[DFT (r2SCAN)] Sc4SeS3 [Cmmm]: average volume per atom = 18.4 Å3/atom
[r2SCAN+rVV10] Ba4BeSi2N6 [Fddd, #70], NM calculation: average volume per atom = 16.6 Å3/atom
[DFT (r2SCAN)] Pt5In2Al [Pbam, #55]: average volume per atom = 16.2 Å3/atom
[DFT (r2SCAN)] Ba(ClO3)2·H2O [C2/c, #15]: average volume per atom = 13.7 Å3/atom [measured: volume 13.44 Å³/atom (diffraction)]
[r2SCAN+U] CaLaFeWO6 [Pc, #7]: average volume per atom = 12.5 Å3/atom
[DFT (r2SCAN)] Zr4CuGa [I422, #97]: average volume per atom = 19.6 Å3/atom
[DFT (r2SCAN)] Sr2Pd3Si5 [Ibam, #72]: average volume per atom = 18.2 Å3/atom
[DFT (r2SCAN)] V4O7 [P-1]: average volume per atom = 10.0 Å3/atom [measured: volume 10.04 Å³/atom (diffraction)]